First-principles data

formula, symmetry, case, measured, functional, result
m-zirconia, -, -, volume = 11.74 Å³/atom (diffraction), rigid-ion Morse (force field), volume 11.8 Å³/atom
PbSnO3, Cmcm, -, "PbSnO3 (Fd-3m): band gap = 2.8 eV (powder, UV-vis diffuse reflectance)", PBEsol0, computed band gap 3.77 eV
trigonal ordered AlSe₀.₇₅S₀.₂₅, P3m1, "v(S)⁰, 32-atom cell, chemical potentials of the pure elements", -, r2SCAN+D3(BJ), defect formation energy 4.43 eV
rhombohedral ordered Mg₀.₅Zn₀.₅O (112̄0), R3̄m, 7.6 Å slab, -, DFT-HSE06, ionization energy 5.69 eV
tetragonal Zr₄TaC₅, I4/mmm, -, -, SevenNet-l3i5 (machine-learned potential), elastic constant C44 134.0 GPa; Poisson's ratio (Hill average) 0.233; longitudinal speed of sound in a polycrystal 7.516 km/s; transverse speed of sound in a polycrystal 4.435 km/s; elastic Debye temperature 626.0 K
SiC2, P-3m1, "(11-20) surface, 8.7 Å film", -, WC, computed band gap 0.00 eV
In5GaP6, P31m, "(10-10) surface, 18.7 Å film", -, HSE06@PBE, computed band gap 1.60 eV
α-titanium, P6₃/mmc, -, -, DFT-PBEsol, density of states within about 0.4 eV of the Fermi level 1.270 states/eV per atom
monoclinic ordered Ga₀.₆Al₀.₄P₀.₄As₀.₆, Cm, -, -, DFT-PBEsol, lattice constant a 6.837 Å; lattice constant b 3.947 Å; lattice constant c 16.27 Å
cubic CoAl₃, Pm3̄m, "Pb(Al), 1 in every 24 substituted", -, r2SCAN+rVV10, density of states within about 0.4 eV of the Fermi level 0.402 states/eV per atom
monoclinic NaOH, P21/m, "(110) surface, 9.4 Å film", -, MS2, electron affinity 1.22 eV
monoclinic ordered Cd₀.₇₅Hg₀.₂₅Te (010), Cm, 9.2 Å slab, -, DFT-PBEsol, mean distance to the nearest neighbour 2.768 Å; distance between the film's outermost nuclei 7.340 Å; shortest distance between two atoms 2.749 Å
CdHgTe2, R3m, "(11-20) surface, 4.7 Å film", -, DFT-PBE, ionization energy 5.24 eV
tetragonal NiCuAl₂ (110), P4/mmm, 10.4 Å slab, -, revPBE, work function 4.57 eV
rhombohedral TiTaC₂ (112̄0), R3̄m, 4.6 Å slab, -, DFT-PBEsol, work function 4.07 eV
defect chalcopyrite CdAl2S4, I-4, -, "a = 5.564, c = 10.32 Å (thiogallate)", DFT-PBEsol, lattice constant a 5.519 Å; lattice constant c 10.14 Å
tetragonal ordered Cd₀.₈Hg₀.₂S (100), I4̄m2, 8.4 Å slab, -, DFT-PBE, mean distance to the nearest neighbour 2.511 Å; distance between the film's outermost nuclei 6.721 Å; shortest distance between two atoms 2.490 Å
orthorhombic Ti₃VO₈, Cmmm, -, -, DFT-PBEsol, lattice constant a 6.457 Å; lattice constant b 6.490 Å; lattice constant c 5.821 Å
hcp copper, -, "Nᵢ⁰, +2% biaxial strain in the (0001) plane, 36-atom supercell", -, DFT-r2SCAN, density of states within about 0.4 eV of the Fermi level 0.273 states/eV per atom
CoCu, P2/m, "(001) surface, 22.3 Å film", -, DFT-PBE, work function 4.88 eV
tetragonal CuSnO₂, P4mm, -, -, PBE+D3(BJ), lattice constant a 3.858 Å; lattice constant c 4.044 Å; density 5.909 g/cm³; mean distance to the nearest neighbour 2.035 Å; mean spacing of the layers 4.044 Å
monoclinic TaVO₅ (010), P2₁/m, 7.5 Å slab, -, DFT-r2SCAN, computed band gap 2.01 eV
trigonal Ti₄Al₂CN (101̄0), P3̄m1, 10.4 Å slab, -, DFT-PBEsol, density of states within about 0.2 eV of the Fermi level 0.715 states/eV per atom
W₃SeS₅, -, freestanding sheet, -, SCAN, computed band gap 1.90 eV